DFT results

At the PET-MAD-S 1.6 (machine-learned potential) level, Hf5Al2N3 in R-3m (-1% uniaxial strain along [11-20]) shows a volume per atom of 15 Å³/atom.
According to rev-vdW-DF2, WMo3S4Te4 in P-6m2 has a volume per atom of 21 Å³/atom.
At the PET-OMat-S+D3(BJ) (machine-learned potential) level, ZnN$_4$H$_8$Cl$_2$ in C2/m shows a volume per atom of 9 Å³/atom. In experiments on it, the volume is 9.44 Å³/atom (diffraction).
According to PET-MAD-S 1.6 (machine-learned potential), Cd$_3$Hg$_2$ZnTe$_6$ in Cm (-1.5% biaxial strain in the (001) plane) has a volume per atom of 34 Å³/atom.
According to PET-OMat-S+D3(BJ) (machine-learned potential), C$_4$H$_4$TlI$_3$N$_2$ in P-1 (at 4 GPa) has a volume per atom of 16 Å³/atom.
At the PET-OMAD-S (machine-learned potential) level, Ta$_5$Ge$_2$C$_3$ in R-3m shows a volume per atom of 13 Å³/atom.
According to GGA-PBEsol, TaPt$_3$ in Pm-3m has a volume per atom of 15 Å³/atom. Experimentally, TaPt3 (Pmmn) has a volume of 15.39 Å³/atom (diffraction).
According to MACE-MPA-0 (machine-learned potential), Ba$_2$As$_2$O$_7$ in C2/m has a volume per atom of 19 Å³/atom.